Calculated properties

When wurtzite CdSe is calculated with PBE, the ΔE_f is -0.62 eV/atom. Measurements on it find a formation enthalpy of -136 kJ/mol.

We ran AM05 on Hf4Nb (space group P-3m1) (at 0.5 gigapascals) and found that its computed band gap is 0.00 eV.

When LiCaAlF6 (space group P-31c) (-0.75% biaxial strain in the (0001) plane) is calculated with HSE06@PBE, the computed smallest direct gap is 10.26 eV. Measurements on unstrained LiCaAlF6 (P-31c) find a band gap of 12.65 eV (single crystal, synchrotron VUV reflection and luminescence excitation spectra).

When ordered CdSe0.5Te0.5 (space group Cm) ((001) biaxial strain, ε = -1%) is calculated with PBEsol, the longest Te bond length in the first coordination shell is 2.801 Å and the lattice strain Δd/d_0 of the (001) planes is 0.854 %.